DFT results

W$_{2}$Mo in No. 139 / DFT (PBE) / volume per atom: 15.9 Å^3/atom
KBa4Sb3O in I4/mcm / HSEsol / calculated direct gap E$_{g}$,dir: 1.700 eV
SnSi$_{5}$C$_{6}$ in No. 8 / GFN1-xTB (tight binding) / m$_{e}$*: 0.66 m_e
InGa$_{4}$AlAs$_{6}$ in No. 146, fixed InGa$_{4}$AlP$_{6}$ cell / r2SCAN+D4 / m$_{e}$*: 0.13 m_e
Au$_{2}$CuInSn$_{4}$ in No. 10 / DFT (PBEsol) / heat of formation: -0.10 eV per atom
vacancy-ordered double perovskite Cs$_{2}$HfCl$_{6}$ / r2SCAN meta-GGA / calculated direct gap E$_{g}$,dir: 4.410 eV; vs measured: optical gap = 5.6 eV (powder, photoluminescence excitation maximum of the intrinsic 375 nm emission)
Ba$_{2}$PbP$_{2}$ in No. 115 / MACE-MPA-0 (machine-learned potential) / volume per atom: 33.9 Å^3/atom
YScGa$_{4}$Al$_{2}$N$_{8}$ in No. 119 / PET-OMAD-S (machine-learned potential) (remark: without LO-TO splitting) / maximum zone-center phonon frequency (no LO-TO splitting): 701 cm⁻¹
ordered Sc$_{0.5}$Al$_{0.5}$N in No. 123, external pressure of 6 GPa / DFT (PBE) / unit-cell parameter a: 3.036 Å / unit-cell parameter c: 4.312 Å / mass per unit volume: 4.176 g/cc / mean nearest-neighbour (NN) spacing: 2.147 Å / ⟨d⟩ from the Al site to its 6 NNs: 2.150 Å
SrMgTe$_{4}$ in No. 14 / DFT (PBE) / heat of formation: -0.80 eV per atom
monoclinic NbWN2Cl2 in Cm, no. 8 / PBE+D3(BJ) / heat of formation: -0.57 eV per atom
SnNbO$_{3}$ in No. 221 / MACE-MPA-0 (machine-learned potential) (remark: without LO-TO splitting) / maximum zone-center phonon frequency (no LO-TO splitting): 377 cm⁻¹
zinc-blende AlN, +0.8% uniaxial deformation along [111] / DFT (PBEsol) / energy difference ΔE with respect to the unstrained lattice: 0.837 meV atom⁻¹ / uniaxial stress (tension positive): 3.321 GPa
YbC$_{6}$ in No. 194, -2.25% (0001) biaxial strain / r2SCAN meta-GGA / calculated E$_{g}$: 0.00 eV; vs measured: unstrained YbC6 (P63/mmc): band gap = 0 eV (a metal, no gap)
ordered Hf$_{0.5}$Zr$_{0.5}$Se$_{2}$ in No. 164, under +2.4% shear between [1$\bar{1}$00] and [11$\bar{2}$0] / PET-OMAD-S+D3(BJ) (machine-learned potential) / frequency of the lowest Γ-point optical mode (negative values denote imaginary frequencies): 34.59 cm⁻¹
BaPO$_{3}$ in No. 14 / MACE-MPA-0 (machine-learned potential) / volume per atom: 18.3 Å^3/atom